Within N12-SX, a (110) slab of RhPdZnGa intermetallic (about 8 Å thick, with Sn for the outermost Ga) is found to have a calculated band gap of 0.0 eV.
Within r2SCAN meta-GGA, a two-dimensional structure of germanium phosphide is found to have an ionisation energy of 6.0 eV.
Within DFT (PBEsol), the (101) tetragonal nickel thallium selenide Ni2TlSe2 surface in I4/mmm (7.3 Å film) is found to have a mean nearest-neighbor separation of 2.358 Å, a slab thickness between the outermost nuclei of 6.465 Å and a shortest interatomic distance d_min of 2.222 Å.
Within HISS+SOC, the (11-20) surface of LiNbO2 in R3m (7.2 Å film) (remark: doubtful: it includes the strain energy of another functional's geometry) is found to have a surface formation energy of 2.5 J m⁻².
Within r2SCAN meta-GGA, orthorhombic CaNb2Pt2 intermetallic in Fmmm is found to have a θD from the mean sound velocity of 193.1 K.
Within PET-OMat-S (machine-learned potential), the (010) surface plane of orthorhombic W3Mo2Ni intermetallic in Amm2 (8.1 Å film) is found to have a surface formation energy of 3.1 J m⁻².
A S atom occupying a N lattice site (SN) (site 1 of 4) in monoclinic HfTi5N4O6 in Cm (1 in 12) was studied in r2SCAN meta-GGA (remark: doubtful), where its energy of substitution equals 1.2 eV.
Within r2SCAN meta-GGA, a (110) film of TaPt (about 9 Å thick ({11-22} on the underlying hexagonal axes), with Ni for the outermost Pt) is found to have a calculated band gap of 0.0 eV.
the (010) barytocalcite BaCaC2O6 surface (7.8 Å film) was studied in DFT (PBEsol), where its calculated band gap equals 4.1 eV.
Within HSE06 hybrid DFT, a Zn atom occupying a Mg lattice site (ZnMg) in rhombohedral magnesium aluminum selenide Mg3Al2Se6 in R3 (1 in 9) is found to have a calculated maximum bandgap in the neighbourhood of the Fermi energy of 3.124 eV and a calculated E_LUMO − E_HOMO of 3.124 eV.
Within WC, the (100) surface plane of tetragonal Sc2Cu2In intermetallic in P4/mbm (14.3 Å film) (remark: doubtful: it includes the strain energy of another functional's geometry) is found to have a surface formation energy of 1.6 J m⁻².
Within r2SCAN meta-GGA, the (001) surface plane of orthorhombic Pt2Cu intermetallic in Cmcm (7.7 Å film) is found to have a vacuum work function of 5.3 eV.
An O atom occupying a B lattice site (OB) (site 1 of 3) in tetragonal yttrium tetraboride in P4/mbm (1 in 32) was studied in r2SCAN meta-GGA, where its N(E) within ~0.4 eV of EF equals 0.143 states/eV per atom.
Within PET-OMAD-S (machine-learned potential), the (11-20) surface plane of trigonal SrCaZn2Sn2 intermetallic in P3m1 (4.7 Å film) is found to have a surface formation energy of 0.8 J m⁻².
Within DD-r²SCANH, a W atom occupying a vanadium lattice site (W_V) in monoclinic lanthanum vanadate (1 in 4) (remark: doubtful) is found to have a calculated maximum bandgap in the neighbourhood of the Fermi energy of 3.475 eV. In experiments on LaVO4 (P21/c), the optical gap is 3.4 eV (roughly, from a Tauc plot that assumes an indirect gap, at room temperature, by diffuse reflectance, on a polycrystal).
Within r²SCAN+rVV10, a Pb atom occupying a Ga lattice site (PbGa) in orthorhombic Co5Ni2Ga intermetallic in Amm2 (1 in 4) (remark: doubtful: it includes the strain energy of another functional's geometry) is found to have an energy of substitution of 2.6 eV.
the (100) tetragonal rubidium magnesium antimonide RbMgSb surface in P4/nmm (21.8 Å film) was studied in DFT (PBEsol), where its calculated lowest direct bandgap equals 0.997 eV.
Within HSE06 hybrid DFT, the (10-10) surface of PdRuF6 in R-3 (7.2 Å film) is found to have a net spin moment of 0.2 Bohr magnetons per atom.
Within PET-OMAD-S (machine-learned potential), a Sc atom occupying a Mg lattice site (ScMg) in orthorhombic magnesium tetraboride in Pnma (1 in 8) is found to have an energy of substitution of -1.5 eV.
Within r2SCAN meta-GGA, a P atom occupying a Te lattice site (PTe) (site 1 of 2) in triclinic Sc6As2Te3Se in P-1 (1 in 9) is found to have an energy of substitution of -0.8 eV.
tetragonal MgSc2Pt2 intermetallic in P4/mbm was studied in PET-OMAD-S (machine-learned potential) (remark: without LO-TO splitting), where its highest Γ-point phonon frequency equals 281 1/cm.
The (0001) surface plane of hexagonal Cu3Al intermetallic in P63/mmc (8.4 Å film) was studied in HSE12s (remark: doubtful), where its N(E) within ~0.2 eV of EF equals 0.287 states/eV per atom.
Within PET-MAD-S 1.6 (machine-learned potential), HfTiInN in P-3m1 is found to have a Voigt–Reuss–Hill shear modulus of 86.83 GPa, a VRH Young's modulus of 211.4 GPa, a second-order elastic constant C11 of 248.4 GPa, a second-order elastic constant C12 of 65.02 GPa, a second-order elastic constant C13 of 68.71 GPa and a second-order elastic constant C33 of 220.6 GPa.
Within HISS, a (001) slab of MnGaSn intermetallic (about 12 Å thick) (remark: doubtful) is found to have a vacuum work function of 4.8 eV.